Computed values

DFT (PBEsol) run on tetragonal ZrGeO4 (#141), -1% biaxial strain in the (001) plane finished: mean atomic volume = 11.6 A^3/atom; vs experimental value: unstrained ZrGeO4 (I41/a): volume = 10.41 Å³/atom (diffraction)
DFT (LDA) run on orthorhombic GaInPAs (#25) finished: mean atomic volume = 23.5 A^3/atom
hybrid DFT (HSE06) run on monoclinic Zn4HgSeTe4 (#8), -0.75% biaxial strain in the (001) plane finished: mean atomic volume = 28.7 A^3/atom
MS-B86bl run on MoAl (P63/mmc) finished: mean atomic volume = 15.5 A^3/atom
MS0 run on monoclinic TaAlO4 (#13) finished: mean atomic volume = 10.1 A^3/atom; vs experimental value: TaAlO4 (C2/m): volume = 11.73 Å³/atom (diffraction)
HSE03 run on orthorhombic Ti2CSi (#44) finished: mean atomic volume = 12.1 A^3/atom
BEEF-vdW run on trigonal ZrTlLiF6 (#149) finished: mean atomic volume = 18.5 A^3/atom
DFT (PBEsol) run on monoclinic Al2In2SbAs3 (#8) finished: mean atomic volume = 26.8 A^3/atom
rSCAN run on orthorhombic SnGe5 (#44) finished: mean atomic volume = 24.9 A^3/atom
r2SCAN+SOC run on tetragonal NbLi3O4 (#139), at 4.5 GPa finished: mean atomic volume = 8.6 A^3/atom; vs experimental value: NbLi3O4 (C2/m) at ambient pressure: volume = 9.39 Å³/atom (20 K, diffraction)
DFT (r2SCAN) run on tetragonal ZnLa2O2 (#139) finished: mean atomic volume = 22.0 A^3/atom
DFT (r2SCAN) run on orthorhombic GaZn2LiSr (#44) finished: mean atomic volume = 21.2 A^3/atom
HISS run on BeCdSeTe (Pmm2), +1% biaxial strain in the (100) plane finished: mean atomic volume = 25.4 A^3/atom
rMS-RPBEl run on rhombohedral HfSi5C6 (#146), -1.5% biaxial strain in the (0001) plane finished: mean atomic volume = 11.0 A^3/atom
hybrid DFT (HSE06) run on rhombohedral Cu3Rh2 (#166), +1.5% biaxial strain in the (0001) plane finished: mean atomic volume = 13.0 A^3/atom
DFT (r2SCAN) run on delta-Ni2Al3, -2% uniaxial strain along [11-20] finished: mean atomic volume = 13.4 A^3/atom
r2SCAN+rVV10 run on orthorhombic AlCuNi (#44) finished: mean atomic volume = 11.7 A^3/atom
optB88-vdW run on Cu3Ge (Pm-3m) finished: mean atomic volume = 13.0 A^3/atom
HISS run on monoclinic Rh10ScZr (#12), -0.75% uniaxial strain along [100] finished: mean atomic volume = 14.3 A^3/atom
PET-OMAD-S (machine-learned potential) run on tetragonal AlGaP2 (#115) finished: mean atomic volume = 20.3 A^3/atom
PET-OMAD-S (machine-learned potential) run on rhombohedral Al4C3 (#166), -2.4% uniaxial strain along [11-20] finished: mean atomic volume = 11.3 A^3/atom; vs experimental value: unstrained Al4C3 (R-3m): volume = 11.42 Å³/atom (diffraction)
PET-MAD-S 1.6 (machine-learned potential) run on LuRuIn5 (P4/mmm) finished: mean atomic volume = 22.3 A^3/atom
AM05 run on tetragonal Al2Se5 (#87) finished: mean atomic volume = 24.4 A^3/atom
N12 run on α-InCuSe2, +2.4% biaxial strain in the (110) plane finished: mean atomic volume = 25.0 A^3/atom; vs experimental value: unstrained InCuSe2 (I-42d): volume = 24.24 Å³/atom (diffraction)
DFT (r2SCAN) run on Pb3Ge7 (R3m) finished: mean atomic volume = 27.6 A^3/atom
rVV10 run on monoclinic PbIn2GeTe2 (#8), +3% biaxial strain in the (001) plane finished: mean atomic volume = 37.7 A^3/atom
hybrid DFT (HSE06) run on trigonal Pb2SiGe2C (#156) finished: mean atomic volume = 23.5 A^3/atom
hybrid DFT (HSE06) run on rhombohedral Zn3Be2Se4Te (#160), -3% biaxial strain in the (11-20) plane finished: mean atomic volume = 20.9 A^3/atom
DFT (PBEsol) run on tetragonal GaCa2AgTe4 (#121) finished: mean atomic volume = 36.0 A^3/atom
PET-OMat-S (machine-learned potential) run on orthorhombic Ge5Si2C (#35), at 4 GPa finished: mean atomic volume = 18.5 A^3/atom
r2SCAN-L run on Z-phase CrTaN, -0.5% biaxial strain in the (100) plane finished: mean atomic volume = 11.0 A^3/atom
PET-OMat-S+D3(BJ) (machine-learned potential) run on Sn3Pt2S8Se2 (P3m1), -1% uniaxial strain along [11-20] finished: mean atomic volume = 20.7 A^3/atom